Calculated properties

Within DFT (PBEsol), VGeSb (I4mm) is found to have a theoretical band gap of 0.0 eV. In<sub>2</sub>Al<sub>2</sub>PAs<sub>3</sub> (P-4m2, no. 115) was studied in DFT (PBEsol), where its theoretical smallest direct gap equals 0.836 eV. GaAl<sub>2</sub>N<sub>3</sub> (Imm2, no. 44) (at 9 GPa) was studied in r2SCAN meta-GGA, where its volume equals 10 Å³ per atom. Within DFT (PBEsol), BAl<sub>4</sub>As<sub>4</sub>Sb (I-4m2, no. 119) is found to have a theoretical band gap of 0.3 eV. Within r2SCAN+D4, Cs<sub>2</sub>Rb<sub>2</sub>BeAsP (R3m, no. 160) is found to have a formation energy of -0.5 eV per atom. NaMgAs (P4/nmm) was studied in HSE06 hybrid DFT, where its formation energy equals -0.7 eV per atom. Sr2CdCu (R3m) was studied in DFT-LDA (remark: doubtful: it includes the strain energy of another functional's geometry), where its formation energy equals -0.1 eV per atom. Li<sub>2</sub>InAlSe<sub>4</sub> (I-4, no. 82) was studied in r2SCAN meta-GGA, where its hole mass (harmonic mean over directions) equals 0.659 m_e. Pt<sub>5</sub>Se<sub>6</sub>Te<sub>4</sub> (P3m1, no. 156) was studied in r2SCAN+D3(BJ), where its lattice constant a equals 3.876 Å, its lattice constant c equals 25.43 Å, its density equals 9.835 g/cm³, its mean distance to the nearest neighbour equals 2.586 Å, its shortest distance from Se to its first shell of neighbours equals 2.552 Å and its longest distance from Se to its first shell of neighbours equals 2.575 Å. Within r2SCAN+SOC, TiW<sub>2</sub>RuN<sub>4</sub> (P-3m1, no. 164) is found to have a formation energy of -0.5 eV per atom. Sc<sub>2</sub>TiPt<sub>3</sub> (Immm, no. 71) was studied in r2SCAN meta-GGA, where its density of states within about 0.2 eV of the Fermi level equals 0.511 states/eV per atom. V4Ni (C2/m) (+3% biaxial strain in the (001) plane) was studied in HSE06 hybrid DFT, where its volume equals 13 Å³ per atom. Fe<sub>8</sub>Ga<sub>2</sub>AlZn (P-1, no. 2) was studied in HSE06 hybrid DFT, where its theoretical band gap equals 0.0 eV. cotunnite (PbCl<sub>2</sub>) (Pnma, no. 62) (at 4 GPa) was studied in PET-OMAD-S (machine-learned potential) (remark: without LO-TO splitting), where its highest zone-center phonon equals 236 cm⁻¹. Within r2SCAN meta-GGA, ReNiB2 (Amm2) (remark: without LO-TO splitting) is found to have a highest zone-center phonon of 692 cm⁻¹. Within HSE06+D3(BJ), TaF<sub>4</sub> (I4/mmm, no. 139) is found to have a density of states within about 0.2 eV of the Fermi level of 0.244 states/eV per atom. Within vdW-DF-cx, LaYTl<sub>2</sub>TeS<sub>3</sub> (Pm, no. 6) is found to have a theoretical band gap of 1.5 eV. DyRh₂PtB (P4/mmm) was studied in r2SCAN meta-GGA, where its formation energy equals -0.9 eV per atom. Within PET-OMAD-S (machine-learned potential), Hf2Zr2CN (Cmmm) is found to have a lowest optical phonon at the zone centre (negative if imaginary) of -138.5 cm⁻¹. Within HSE06+BSE, ScSbF6 (C2/m) (on the lattice of InSbF6) is found to have a binding energy of the lowest direct exciton of 0.966 eV, an energy of the lowest bright exciton of 4.699 eV and a refractive index at 589 nm with excitons of 1.743. Nb<sub>6</sub>AlGa (Pm-3, no. 200) was studied in HSE03, where its density of states within about 0.2 eV of the Fermi level equals 1.137 states/eV per atom. Within HSE06 hybrid DFT, AlB2-type TiB<sub>2</sub> (P6/mmm, no. 191) (+1.2% biaxial strain in the (10-10) plane) is found to have a volume of 9 Å³ per atom. When unstrained TiB2 (P6/mmm) is measured, the volume is 8.55 Å³/atom (diffraction). KInS<sub>2</sub> (I-4m2, no. 119) was studied in AK13, where its mean electronic relative permittivity equals 3.812 and its long-wavelength refractive index (mean over directions) equals 1.952. BaAgAu<sub>2</sub>Ga (I-4m2, no. 119) was studied in DFT (PBEsol), where its lowest optical phonon at the zone centre (negative if imaginary) equals 38.30 cm⁻¹. Within DFT (PBEsol), MgS<sub>2</sub> (Pa-3, no. 205) (+1% biaxial strain in the (001) plane) (remark: without LO-TO splitting) is found to have a highest zone-center phonon of 486 cm⁻¹. Within rVV10, Pt<sub>3</sub>SSe<sub>2</sub>Te<sub>3</sub> (P3m1, no. 156) is found to have a formation energy of -0.3 eV per atom. Within r2SCAN meta-GGA, HfZrSnS6 (P312) is found to have an electron effective mass of 0.54 electron masses. Within DFT-LDA, Ru3AlNi2 (P3m1) is found to have a density of states within about 0.2 eV of the Fermi level of 0.812 states/eV per atom. Within DFT (PBEsol), zinc blende InP (F-43m, no. 216) (+3.6% shear strain between [110] and [001]) is found to have an energy relative to the unstrained cell of 4.437 meV/atom and a shear stress of 1.560 GPa. Within HSE06 hybrid DFT, SnSi3 (R-3m) is found to have a theoretical smallest direct gap of 0.922 eV. Ca<sub>4</sub>SbTe<sub>2</sub>Cl (I4/mmm, no. 139) was studied in HSE06 hybrid DFT, where its density equals 3.787 g/cm³, its mean distance to the nearest neighbour equals 3.110 Å, its lattice constant a equals 6.269 Å, its lattice constant c equals 12.78 Å and its mean distance from Ca to its 6 nearest neighbours equals 3.155 Å. Within DFT (PBEsol), rhombohedral BaTiO<sub>3</sub> (at 5 GPa) (remark: without LO-TO splitting) is found to have a highest zone-center phonon of 506 cm⁻¹. As measured, BaTiO3 (R3m) at ambient pressure has a highest zone-centre phonon of 522 cm⁻¹ (single crystal, Raman scattering).